First-principles data

r²SCAN run on NbPS [Immm, No. 71] (remark: without LO-TO splitting) finished: highest Γ-point phonon frequency = 415 cm-1
MACE-MPA-0 (machine-learned potential) run on MgCdZn₂Se₄ [Amm2, No. 38] (remark: without LO-TO splitting) finished: highest Γ-point phonon frequency = 270 cm-1
HSE run on BaSrMo₂O₈ [Pm, No. 6], -0.8% (100) biaxial strain (remark: without LO-TO splitting) finished: highest Γ-point phonon frequency = 958 cm-1; vs experiment: unstrained BaSrMo2O8 (alloy, I41/a): highest zone-centre phonon = 892 cm⁻¹ (FT-Raman)
HSE run on rutile SnO₂ [P4₂/mnm, No. 136], +1% (100) biaxial strain (remark: without LO-TO splitting) finished: highest Γ-point phonon frequency = 768 cm-1; vs experiment: unstrained SnO2 (rutile, P42/mnm): highest zone-centre phonon = 782 cm⁻¹ (single crystal, B2g)